We ran r²SCAN on Ca1 O6 Pb1 Ti2 in I-42m (lattice parameters set to PbCaHf2O6 values) (remark: doubtful) and found that its hole effective mass (harmonic mean over directions) is 1.385 m₀. When ordered Hg0.6Zn0.4Se0.2Te0.8 in R3m ((0001) plane strained biaxially by -1%) is calculated with Stillinger-Weber (force field), the E_strained − E_unstrained is 1.415 meV per atom and the mean in-plane stress σ_∥ (positive = tensile) is -0.740 GPa. When Al2O3 in R-3 (+1% uniaxial strain along [0001]) is calculated with GW (G₀W₀@PBE), the calculated min. direct gap is 8.572 eV. Experiment gives unstrained Al2O3 (sapphire, R-3c) a band gap of 9.0 eV (300 K). We ran PET-MAD-S 1.6 (machine-learned potential) on Mo1 O6 Te1 in P4mm and found that its bulk modulus is 180 GPa. When In1 La1 Li2 O4 in C2/m (under 10 GPa) is calculated with GGA-PBEsol, the volume is 11.3 Å3/atom. We ran PET-OMat-S (machine-learned potential) on Al3 N1 P1 Sb1 in P3m1 and found that its volume is 19.4 Å3/atom. We ran revPBE on Cr6ZnGeC2 in P4/mmm (remark: doubtful: it includes the strain energy of another functional's geometry) and found that its heat of formation is 0.13 eV/atom. We ran LDA on O8 Si1 Sn2 Ti1 in Cmm2 (remark: doubtful: it includes the strain energy of another functional's geometry) and found that its heat of formation is -2.56 eV/atom. We ran optB86b-vdW on Al1 B5 Sb6 in P-62m and found that its DOS near E_F (about ±0.4 eV) is 0.134 states/eV per atom. When Cs2ClBr in P4/mmm (-3% biaxial strain in the (001) plane) is calculated with GGA-PBEsol, the lowest q = 0 optical phonon frequency ν_opt (minus sign if imaginary) is 39.19 cm-1, the direction-averaged optical dielectric constant is 3.181, the directionally averaged long-wavelength refractive index is 1.784 and the birefringence (n_e − n_o) is 0.012. We ran GGA-PBEsol on ordered Ge0.6Si0.4 in R-3m ((0001) plane strained biaxially by -1.2%) and found that its lattice parameter along the a axis is 3.890 Å, its unit-cell parameter c is 48.44 Å, its density is 4.302 g/cm3, its ⟨d_NN⟩ is 2.389 Å, its smallest first-neighbour distance of silicon is 2.370 Å and its d_max from Si to its first coordination shell is 2.405 Å. We ran GGA-PBE on I1 K1 in Fm-3m and found that its volume is 46.3 Å3/atom. When I1 K1 (Fm-3m) is measured, the volume is 44.09 Å³/atom (diffraction). We ran r²SCAN on Al1 Cd2 In1 O5 in P6_3/mmc and found that its heat of formation is -1.65 eV/atom. When Cd1 Cs1 F4 Li1 in P4/mmm (lattice parameters set to CsLiZnF4 values) is calculated with HSEsol, the calculated min. direct gap is 6.247 eV. We ran r²SCAN+D3(BJ)-ATM on Hf2 Nb1 O8 W1 in Cm and found that its heat of formation is -2.97 eV/atom. We ran HSEsol on As1 Bi2 O8 V1 in I-4 and found that its calculated min. direct gap is 3.652 eV. We ran r²SCAN on Co1 Mg1 O4 Pb2 in P4/mmm and found that its total magnetic moment per atom is 0.05 μB/atom. We ran r²SCAN+rVV10 on 2H-MoTe2 in P6_3/mmc (under 0.5 GPa) and found that its volume is 25.4 Å3/atom. In the lab, MoTe2 (P63/mmc) at ambient pressure shows a volume of 24.96 Å³/atom (diffraction). When ordered Ba0.5Sr0.5ZrO3 in Amm2 (+1% axial strain in the [001] direction) is calculated with GGA-PBEsol, the lattice parameter along the a axis is 8.295 Å, the lattice parameter b is 5.856 Å, the unit-cell parameter c is 5.953 Å, the density is 5.781 g/cm3, the ⟨d_NN⟩ is 2.204 Å and the smallest first-neighbour distance of strontium is 2.657 Å. When Co1 H3 Zr1 in Cmcm (FM spin arrangement) is calculated with MS2, the calculated bandgap energy is 0.00 eV. When Nb2 S1 Si1 in Imm2 is calculated with GGA-PBEsol, the average band velocity magnitude at E_F is 3.216 10⁵ m/s. When TiO2 in P42/mnm (on the lattice of ZrO2) is calculated with MACE-MPA-0 (machine-learned potential), the elastic constant C44 is 31.85 GPa, the Poisson's ratio ν_H in the Hill approximation is 0.185, the v_L (polycrystal) is 4.622 km s⁻¹, the polycrystalline transverse sound velocity is 2.874 km s⁻¹ and the Debye temperature derived from elastic moduli is 397.7 K. In the lab, unstrained TiO2 (phase not stated) shows a Poisson's ratio of 0.28 (polycrystal, 298 K), a longitudinal speed of sound of 9.26 km/s (298 K) and a Debye temperature of 760 K (calorimetric, low-temperature limit). In the lab, unstrained TiO2 (rutile, P42/mnm) shows a transverse speed of sound of 5.14 km/s (polycrystal, Hill average from single-crystal data). We ran SCAN on ScGaB2N4 in P-42m and found that its volume is 9.0 Å3/atom. When thortveitite-type In2Ge2O7 in C2/m (+1.5% biaxial strain in the (001) plane) is calculated with HSE06@PBE, the calculated min. direct gap is 3.626 eV. When unstrained In2Ge2O7 (C2/m) is measured, the band gap is 4.43 eV. When rhombohedral AgBiSe2 in R-3m is calculated with PET-OMat-S (machine-learned potential), the heat of formation is -0.25 eV/atom. In experiments on AgBiSe2 (P-3m1), the formation enthalpy is -94.1 kJ/mol, or -0.244 eV/atom (298 K, EMF). When Mo1 N3 Ta1 W1 in R3 ((0001) plane strained biaxially by -1.5%) is calculated with PET-MAD-S 1.6 (machine-learned potential), the volume is 10.1 Å3/atom. We ran MACE-MPA-0 (machine-learned potential) on LaLuAl2O6 in I-42m (-2% uniaxial strain along [110]) and found that its E_strained − E_unstrained is 3.342 meV per atom and its applied uniaxial stress (σ > 0 for tension) is -5.172 GPa. When In2 O7 Si2 in C2/m is calculated with MACE-MPA-0+D3(BJ) (machine-learned potential), the volume is 12.2 Å3/atom. Measurements on it find a volume of 11.89 Å³/atom (300 K, diffraction). When N2 Si1 Zn1 in P-6m2 is calculated with PBE+D3(BJ), the lowest q = 0 optical phonon frequency ν_opt (minus sign if imaginary) is -223.3 cm-1. When As1 Sb1 Si1 Zn1 in R3m ((0001) plane strained biaxially by -0.5%) is calculated with PBE+D3(BJ), the calculated bandgap energy is 0.00 eV. We ran GGA-PBEsol on ordered NaCrP0.25As0.75 in Pmm2 (+1.6% axial strain in the [001] direction) and found that its DOS near E_F (about ±0.4 eV) is 0.545 states/eV per atom, its electron spin polarization in an energy window around E_F is -10.20 %, its largest on-site spin moment is 2.042 μ_B, its E_strained − E_unstrained is 0.896 meV per atom and its applied uniaxial stress (σ > 0 for tension) is 0.795 GPa. We ran LDA on Bi2 Na3 in C2/c (-2.4% axial strain in the [100] direction) and found that its volume is 28.1 Å3/atom.